Computed values

InO₃Sb (R3m), under 3 GPa by DD-PBE0 => calculated lowest direct band-gap energy E_dir 5.598 eV
PbMg4Se5 (Imm2) by DFT-LDA => calculated lowest direct band-gap energy E_dir 1.682 eV
Pb3Sn3SeS5 (Cm), -1.5% biaxial strain in the (100) plane by r2SCAN meta-GGA => calculated lowest direct band-gap energy E_dir 0.984 eV
ordered Ga₀.₅Al₀.₂₅In₀.₂₅As₀.₇₅Sb₀.₂₅ (Cm), under biaxial strain of +1% in the (100) plane by GW (G0W0 from HSE06) => calculated lowest direct band-gap energy E_dir 1.019 eV
AgRbSe (P6₃/mmc) by HSE06 hybrid DFT => calculated lowest direct band-gap energy E_dir 1.043 eV
AsCsLi₂ (Pmmn), in the unit cell of CsLi₂Sb by GGA-PBEsol => calculated lowest direct band-gap energy E_dir 0.472 eV
KSeO₂F (potassium fluoroselenite) (P2₁/m), +1.6% uniaxial deformation along [100] by MN15 => calculated lowest direct band-gap energy E_dir 7.208 eV
ordered Ti₀.₂₅Zr₀.₇₅S₀.₂₅Se₁.₇₅ (P3m1), +1% biaxial strain parallel to (0001), zero out-of-plane strain by HISS+SOC => calculated lowest direct band-gap energy E_dir 1.133 eV
GeSi5 (Imm2), at 4 GPa by HSE12s => calculated lowest direct band-gap energy E_dir 1.550 eV
Ag₃NbS₂SeTe (Cm), under biaxial strain of +2% in the (001) plane by HISS => calculated lowest direct band-gap energy E_dir 2.774 eV
Al₂INaS₃ (Cm), in the unit cell of AgAl₂S₃I by GGA-PBEsol => calculated lowest direct band-gap energy E_dir 2.115 eV
AlCd₃O₆Sc (R3m), under 8 GPa by r2SCANh => calculated lowest direct band-gap energy E_dir 1.920 eV
ordered Zn₁.₅Cd₀.₅OS (C2) by r2SCAN+D4 => calculated lowest direct band-gap energy E_dir 1.377 eV
BeCd₄Se₂Te₃ (Cm) by PBE0 => calculated lowest direct band-gap energy E_dir 2.091 eV
ordered In₀.₂₅Al₀.₇₅P₀.₅As₀.₅ (R3m), under biaxial strain of +1% in the (0001) plane by HSE06 hybrid DFT => calculated lowest direct band-gap energy E_dir 2.401 eV, strain energy E_s 2.398 meV atom⁻¹, mean biaxial stress (tension positive) 1.650 GPa
LaNaS2 (R3m) by SCAN0 => calculated lowest direct band-gap energy E_dir 4.590 eV
Cd₃Te₇Zn₄ (R3m) by GW (G0W0 from r2SCAN) => calculated lowest direct band-gap energy E_dir 1.868 eV
Ca₄O₁₂PbZr₃ (Im-3m) by GGA-PBEsol => calculated lowest direct band-gap energy E_dir 2.903 eV
ordered In₀.₇₅Al₀.₂₅Sb₀.₂₅As₀.₇₅ (Pmm2), in the unit cell of In₃AlSbP₃ by MS2 => calculated lowest direct band-gap energy E_dir 0.686 eV
3R-molybdenum ditelluride (R3m), +3% biaxial strain parallel to (0001), zero out-of-plane strain by r2SCAN+rVV10 => calculated lowest direct band-gap energy E_dir 0.924 eV; vs experiment: unstrained MoTe2 (P63/mmc): smallest direct gap = 1.03 eV (room-temperature photoluminescence)
K2Sr2AsP (P-4m2), on the lattice of K2Ba2AsP by HSE06 hybrid DFT => calculated lowest direct band-gap energy E_dir 1.538 eV
ordered Sn₀.₅GeSi₁.₅N₄ (R-3m) by LDA (VWN) => calculated lowest direct band-gap energy E_dir 1.970 eV
MgTe (P42/mnm), at 0.5 GPa by HSE06 hybrid DFT => calculated lowest direct band-gap energy E_dir 3.328 eV; vs experiment: MgTe (F-43m) at ambient pressure: band gap = 3.67 eV (2 K)
AlIn₅Sb₆ (R3) by LAK => calculated lowest direct band-gap energy E_dir 0.584 eV
Cl₆IrK₂Li (I4/m) by HSE06 hybrid DFT => calculated lowest direct band-gap energy E_dir 3.274 eV, hole effective mass (harmonic mean over directions) 2.791 m_0, G_VRH 9.28 GPa, Hill-averaged Young's modulus 24.79 GPa, stiffness matrix element C11 44.78 GPa, stiffness matrix element C12 14.54 GPa
Y2ScInN4 (P4mm), -2% biaxial strain in the (001) plane by HSE06 hybrid DFT => calculated lowest direct band-gap energy E_dir 1.433 eV
CaLi₂Na₂P₂ (R-3m) by HSE06 hybrid DFT => calculated lowest direct band-gap energy E_dir 2.124 eV
AcLi₂NaP₂ (P-3m1), -4.5% biaxial strain parallel to (0001), zero out-of-plane strain by HSE06 hybrid DFT => calculated lowest direct band-gap energy E_dir 1.623 eV
AsF4 (P1), at 3 GPa by DD-r2SCANH+SOC => calculated lowest direct band-gap energy E_dir 9.120 eV
Ba₂CdO₃ (P-3m1) by rSCAN => calculated lowest direct band-gap energy E_dir 2.725 eV
Ba2Ga2TaNbO10 (P-1), -1.2% biaxial strain in the (001) plane by r2SCAN+SOC => calculated lowest direct band-gap energy E_dir 3.750 eV
MgY2O4 (Fd-3m) by DD-RSH-CAM+SOC => calculated lowest direct band-gap energy E_dir 7.167 eV